Simulation summary

O substituting for N (site 4 of 4) in TaNb2N3 (P-3m1) (1 in 24) was studied in r²SCAN, where its lattice parameter along the a axis equals 2.961 angstrom, its unit-cell edge length c equals 16.84 angstrom, its average bond length at the dopant site (6 nearest neighbors) equals 2.242 angstrom and its per-atom volume change ΔV/V0 equals 0.170 %.
Within PBEsol, Ni₂PdCo₃ (P3m1, trigonal) (remark: without LO-TO splitting) is found to have an ω_max(Γ) of 304 1/cm.
Within r²SCAN, ZnRuHf₂ (P4/mmm, tetragonal) is found to have a cell volume per atom of 17 Å^3/atom.
The (010) surface of AlBiS2 (P2/c) (10.5 Å film) was studied in PBEsol, where its electron work function equals 4.9 eV.
Within PET-OMat-S (machine-learned potential), a substitutional phosphorus impurity at the sulfur site (P(S)) (site 2 of 8) in VMo₂TiS₈ (P3m1, trigonal) (1 in every 24 substituted) (remark: doubtful: it includes the strain energy of another functional's geometry) is found to have a ΔE_sub of 1.5 eV.
The (010) surface of CaO3 (Aea2) (9.1 Å film) was studied in r²SCAN, where its VBM depth below vacuum equals 5.3 eV.
diarsenic pentaselenide (As₂Se₅) (Fdd2, orthorhombic) was studied in r²SCAN, where its calculated widest gap in the density of states around EF equals 2.132 eV and its calculated energy gap between occupied and unoccupied states equals 2.132 eV.
Within LAK, strontium trisulfide (SrS₃) (Aea2, orthorhombic) is found to have a cell volume per atom of 26 Å^3/atom.
a Nb₁₁Hf(010) slab (Cmmm, orthorhombic) (20.9 Å thick) was studied in PBEsol, where its mean density of states in a window of roughly ±0.2 eV centred on EF equals 1.457 states/eV per atom.
Within rVV10, VZrHfS₆ (Cm, monoclinic) is found to have a mean density of states in a window of roughly ±0.2 eV centred on EF of 0.462 states/eV per atom, a spin polarisation of the electronic states near the Fermi level of 96.33 % and a largest on-site spin moment of 1.033 μB.
A substitutional lanthanum impurity at the uranium site (La(U)) (18-fold site) in Ni₁₂U₂P₇ (P6̄, hexagonal) (1 in every 4 substituted) was studied in PBEsol (remark: doubtful), where its mean density of states in a window of roughly ±0.4 eV centred on EF equals 0.926 states/eV per atom, its spin polarisation of the electronic states near the Fermi level equals 26.11 % and its total magnetization of the cell equals 6.085 μB.
Within r2SCAN+D3(BJ)-ATM, CaP₄ (P2₁/c, monoclinic) is found to have an electron band mass of 0.86 mₑ.
Within LDA, the (11-20) surface of MgAs2O6 (P-31m) (4.8 Å film) is found to have a VBM depth below vacuum of 7.9 eV.
Within PBEsol, CsSnSbBr6 (P312) is found to have a modulus of rigidity (Hill average) of 2.38 GPa, an isotropic Young's modulus in the Voigt–Reuss–Hill (VRH) scheme of 6.62 GPa, a C11 of 17.14 GPa, a C12 of 13.41 GPa and a C13 of 8.07 GPa.
A neutral Nb-on-Ge antisite in ZrNbCGe (P-3m1) (32-atom cell) was studied in r²SCAN, where its average outward movement of the atoms coordinating the defect site equals 0.036 angstrom and its maximum host-atom displacement equals 0.060 angstrom.
BiKSe₂ (R3m, rhombohedral) was studied in HSE06, where its calculated bandgap energy equals 1.6 eV. Measurements on BiKSe2 (R-3m) find a band gap of 1.09 eV (powder, diffuse reflectance).
In₄Sc₄Y₅ (I4/m, tetragonal) was studied in PBEsol (remark: without LO-TO splitting), where its ω_max(Γ) equals 222 1/cm.
Within PBEsol, a HgSbAs(112̄0) slab (P3m1, trigonal) (15.8 Å thick) is found to have an electron work function of 4.4 eV.
Al₄CuNi₃ (Im3̄m, cubic) was studied in LDA, where its mean density of states in a window of roughly ±0.4 eV centred on EF equals 0.340 states/eV per atom.
Cr substituting for Al in Ti5Al2C3 (R-3m) (1 in 8) was studied in HSE06, where its mean density of states in a window of roughly ±0.4 eV centred on EF equals 0.297 states/eV per atom, its spin polarisation of the electronic states near the Fermi level equals 2.19 %, its total magnetization of the cell equals 3.588 μB and its largest on-site spin moment equals 3.957 μB.
A two-dimensional crystal of TiZr₂Te₆ (C2/m, monoclinic) (2 layers thick) was studied in rVV10, where its cleavage energy equals 0.5 J/m^2.
TiSn₂Te₃Se₃ (P1, triclinic) was studied in mBEEF, where its mean density of states in a window of roughly ±0.4 eV centred on EF equals 0.506 states/eV per atom.
Within MACE-MPA-0 (machine-learned potential), CaSbO₄ (P1̄, triclinic) is found to have a bulk modulus of 91 GPa.
ZrCoSi2 (Immm) was studied in PBEsol (remark: doubtful: it relaxed to a cell whose proportions differ from the given one's by over 8%), where its mean density of states in a window of roughly ±0.4 eV centred on EF equals 0.380 states/eV per atom.